Within PBE, orthorhombic Ti2ZrN3 in Immm ((001) plane strained biaxially by -1%) is found to have a density of states within about 0.2 eV of the Fermi energy of 0.424 states/eV per atom, a ΔE vs. the undeformed cell of 3.695 meV per atom and a direction-averaged in-plane stress σ_ip (positive for tension) of -5.491 GPa. rhombohedral InTi in R-3m was studied in LDA, where its density of states within about 0.2 eV of the Fermi energy equals 1.136 states/eV per atom and its average electron speed at the Fermi level equals 2.597 10⁵ m/s. orthorhombic WTiSi4 in Amm2 (-3.6% [001] uniaxial strain) was studied in r2SCAN, where its density of states within about 0.2 eV of the Fermi energy equals 0.441 states/eV per atom, its ΔE vs. the undeformed cell equals 12.16 meV per atom and its axial stress under uniaxial loading (tensile positive) equals -8.573 GPa. Ca2Cd3As3 in P4mm was studied in PBEsol (remark: doubtful), where its density of states within about 0.2 eV of the Fermi energy equals 0.359 states/eV per atom. hexagonal Ga2Rh3La in P6/mmm (biaxially strained by +2% in the (0001) plane, cell otherwise fixed) was studied in PBEsol (remark: doubtful: the k-mesh, or the interpolation on it, may be too coarse), where its density of states within about 0.2 eV of the Fermi energy equals 0.586 states/eV per atom. Within PBE, orthorhombic VFeO4 in Cmmm is found to have a density of states within about 0.2 eV of the Fermi energy of 0.671 states/eV per atom, a spin polarization P close to the Fermi level of -70.24 % and a maximum site-projected spin moment of 1.453 Bohr magnetons. In experiments on VFeO4 (P-1), the ordered moment is 4.51 μB (for Fe, the largest of three sites, along the ellipse's major axis, at 2 K, by neutron diffraction). CaAl2 in Fd-3m (on the lattice of BaAl2) was studied in PBEsol (remark: doubtful), where its density of states within about 0.2 eV of the Fermi energy equals 0.540 states/eV per atom. Within PBE, Ta2RhCoAl4 in R-3m (at 12 GPa) is found to have a density of states within about 0.2 eV of the Fermi energy of 0.678 states/eV per atom, a spin polarization P close to the Fermi level of 10.71 % and a maximum site-projected spin moment of 1.061 Bohr magnetons. monoclinic Ag in C2/m was studied in rVV10, where its density of states within about 0.2 eV of the Fermi energy equals 0.277 states/eV per atom and its average electron speed at the Fermi level equals 13.86 10⁵ m/s. Within TPSS, monoclinic CrNbP8 in C2 (at the lattice parameters of VCrP8) is found to have a density of states within about 0.2 eV of the Fermi energy of 0.251 states/eV per atom. CoRu in R-3m was studied in LDA (remark: not the ground state), where its density of states within about 0.2 eV of the Fermi energy equals 1.378 states/eV per atom and its average electron speed at the Fermi level equals 4.079 10⁵ m/s. Within r2SCAN, orthorhombic OsNbO4 in Cmmm is found to have a density of states within about 0.2 eV of the Fermi energy of 0.502 states/eV per atom. Within revPBE+D3(BJ), Sn5GeSi2 in Cm is found to have a density of states within about 0.2 eV of the Fermi energy of 0.026 states/eV per atom. monoclinic Mo3TiN4 in C2/m was studied in PBEsol, where its density of states within about 0.2 eV of the Fermi energy equals 0.391 states/eV per atom. Within r2SCAN, monoclinic PtHf4Si3 in Pm ((001) plane strained biaxially by +3%) is found to have a density of states within about 0.2 eV of the Fermi energy of 0.556 states/eV per atom. Within revPBE, C15 ScIr2 in Fd-3m is found to have a density of states within about 0.2 eV of the Fermi energy of 0.665 states/eV per atom. Within PW91, trigonal Ta2Mo2CN3 in P3m1 is found to have a density of states within about 0.2 eV of the Fermi energy of 0.315 states/eV per atom. Within r2SCAN, a sheet of NbSe2 (+1.5% biaxial strain in its plane) is found to have a density of states within about 0.2 eV of the Fermi energy of 0.941 states/eV per atom, a ΔE vs. the undeformed cell of 5.939 meV per atom and an average in-plane stress (tensile positive) of 1.822 N/m. tetragonal CuPTe2 in P-4m2 was studied in PBEsol, where its density of states within about 0.2 eV of the Fermi energy equals 0.319 states/eV per atom and its average electron speed at the Fermi level equals 6.050 10⁵ m/s. Within vdW-DF-cx, tetragonal NiCo2Fe2 in I4mm is found to have a density of states within about 0.2 eV of the Fermi energy of 1.266 states/eV per atom, a spin polarization P close to the Fermi level of -73.18 % and a maximum site-projected spin moment of 2.583 Bohr magnetons. LaGdV2O6 in P4/mmm was studied in PBEsol+U (remark: not the ground state; doubtful), where its density of states within about 0.2 eV of the Fermi energy equals 0.626 states/eV per atom and its spin polarization P close to the Fermi level equals 49.20 %. Within LDA, cubic HgI in F-43m is found to have a density of states within about 0.2 eV of the Fermi energy of 0.801 states/eV per atom and an average electron speed at the Fermi level of 3.710 10⁵ m/s. Within r2SCAN, TaMoN2 in Imm2 is found to have a density of states within about 0.2 eV of the Fermi energy of 0.341 states/eV per atom and an average electron speed at the Fermi level of 5.029 10⁵ m/s. Within revPBE, orthorhombic Co2IrSi6 in Immm is found to have a density of states within about 0.2 eV of the Fermi energy of 0.367 states/eV per atom. Within PBE+SOC, trigonal NiFeSe2 in P-3m1 is found to have a density of states within about 0.2 eV of the Fermi energy of 1.058 states/eV per atom and an average electron speed at the Fermi level of 2.532 10⁵ m/s. orthorhombic NiPdGe2 in Pmc2_1 was studied in LDA, where its density of states within about 0.2 eV of the Fermi energy equals 0.302 states/eV per atom. HfWN2 in P3m1 was studied in WC, where its density of states within about 0.2 eV of the Fermi energy equals 0.255 states/eV per atom and its average electron speed at the Fermi level equals 2.206 10⁵ m/s. MoHfTe4 in P-6m2 was studied in r2SCAN+rVV10, where its density of states within about 0.2 eV of the Fermi energy equals 0.231 states/eV per atom. hexagonal SnSSe in P6_3mc (at the lattice parameters of MoSSe) was studied in PBE+D3(BJ) (remark: doubtful), where its density of states within about 0.2 eV of the Fermi energy equals 0.525 states/eV per atom. Within PBEsol, tetragonal Ru2SrBaO6 in P4/mmm is found to have a density of states within about 0.2 eV of the Fermi energy of 0.520 states/eV per atom and a spin polarization P close to the Fermi level of 5.84 %. Within PBEsol, orthorhombic WTa in Cmmm ((001) plane strained biaxially by +1.2%) is found to have a density of states within about 0.2 eV of the Fermi energy of 0.709 states/eV per atom, an average electron speed at the Fermi level of 6.680 10⁵ m/s, a ΔE vs. the undeformed cell of 4.955 meV per atom and a direction-averaged in-plane stress σ_ip (positive for tension) of 3.850 GPa. TiAl3-type Pd3V ((001) plane strained biaxially by +2.4%) was studied in PBE, where its density of states within about 0.2 eV of the Fermi energy equals 0.845 states/eV per atom, its average electron speed at the Fermi level equals 2.817 10⁵ m/s, its spin polarization P close to the Fermi level equals 34.22 % and its maximum site-projected spin moment equals 0.553 Bohr magnetons.